DFT results

tetragonal Sc₃Ir₂Cu (P4/mmm) | DFT-HSE06 | volume 16.9 Å^3/atom
cubic Mg₃NiO₄ (Pm3̄m), +3% strain applied along the [110] axis | DFT-r2SCAN | volume 9.3 Å^3/atom
CNH6F (R3m) | HSE06+D3 | volume 8.2 Å^3/atom
wurtzite GaP (P63mc) | DFT (LDA) | volume 19.6 Å^3/atom [observed: GaP (F-43m): volume = 20.24 Å³/atom (diffraction)]
ilmenite magnesium titanate | SOGGA | volume 10.2 Å^3/atom [observed: volume = 10.25 Å³/atom (diffraction)]
tetragonal Y₂ZnGa₃Al₄ (P4̄m2) | DFT-PBEsol | volume 18.6 Å^3/atom
rhombohedral SrMgSe₂ (R3m) | MS2 | volume 25.2 Å^3/atom
In2SeS (P2/m) | HSE06+D3(BJ) | volume 26.9 Å^3/atom
cubic Rb₂BiIO₆ (Fm3̄m) | MACE-MPA-0 (machine-learned potential) | volume 15.9 Å^3/atom
tetragonal KMgBi (P4/nmm) | DFT-HSE06 | volume 33.8 Å^3/atom
rhombohedral BaBi₂O₄ (R3̄m) | rVV10 | volume 20.9 Å^3/atom
orthorhombic WNi₂ (Cmcm) | DFT-r2SCAN | volume 12.1 Å^3/atom
tetragonal BaInGa₃ (I4̄m2) | r²SCAN-L | volume 24.4 Å^3/atom
hexagonal W₃N (P6₃22) | vdW-DF-C09 | volume 13.2 Å^3/atom
triclinic In₂LuAlSe₅S (P1) | MACE-MPA-0+D3(BJ) (machine-learned potential) | volume 23.5 Å^3/atom
HfRh2Zn (Pmmm) | r²SCAN+SOC | volume 15.2 Å^3/atom